HfNb2Pd15Si3 (Cmmm, orthorhombic), uniaxial [010] strain of +1.6%, laterally clamped by BEEF-vdW → average DOS within approximately ±0.4 eV of the Fermi level 0.662 states/eV per atom
Mg2Sc2Ta (I4/mmm, tetragonal) by PET-MAD-S 1.6 (machine-learned potential) → elastic tensor component C11 129.4 GPa, elastic tensor component C12 3.00 GPa, elastic tensor component C13 39.42 GPa, elastic tensor component C33 85.07 GPa, elastic tensor component C44 46.49 GPa
Ti6RuBi (Pm-3), at 6 GPa by r2SCAN → cell length a 5.073 angstrom, crystal density 7.595 g/cm³, mean nearest-neighbour distance 2.489 angstrom, mean distance d_avg of the 12 nearest atoms from the Ru site 2.801 angstrom
Hf2TaS5Te (P3m1, trigonal), +0.8% (0001) biaxial strain by r2SCAN+D3(BJ) → relative change in the (0001) interplanar spacing -0.411 %
TiNb4C4 (I4/m), +2% uniaxial strain along [110] by r2SCAN → volume per atom 12 Å3/atom
Hf5Ga2Si3 (R-3m, rhombohedral) by MACE-MPA-0 (machine-learned potential) → lowest zone-centre optic mode frequency (negative when imaginary) 50.64 cm-1
H6SeSBr2 (R3m), -1% biaxial strain in the (0001) plane by MACE-MPA-0+D3(BJ) (machine-learned potential) → volume per atom 17 Å3/atom
magnesium boron nitride (Mg3BN3) (P4/mmm, tetragonal), +0.5% strain applied along the [001] axis by HSE12s → calculated direct band gap 1.678 eV
Ir2Rh4Al3Ga3 (Pmmm, orthorhombic) by HSE06 → calculated bandgap energy 0.0 eV
Pb3Mg3Se2Te4 (Cm, monoclinic) by r2SCAN (remark: doubtful: it includes the strain energy of another functional's geometry) → formation energy from the elements -0.7 eV per atom
güggenite (MgCu2O3), -0.5% strain applied along the [100] axis by r2SCAN → cell length a 4.007 angstrom, b lattice parameter 9.348 angstrom, c lattice constant 3.168 angstrom, crystal density 5.580 g/cm³, mean nearest-neighbour distance 1.935 angstrom, shortest Cu–X distance (X in the first shell) 1.906 angstrom; vs expt.: MgCu2O3 (Pmmn): a = 4, b = 9.35, c = 3.19 Å (diffraction, on the paper's own axes)
magnesium gallium selenide (MgGa2Se4) (P-42m, tetragonal) by PBEsol (remark: doubtful) → direction-averaged optical dielectric constant 6.998, polarization-averaged long-wavelength refractive index 2.645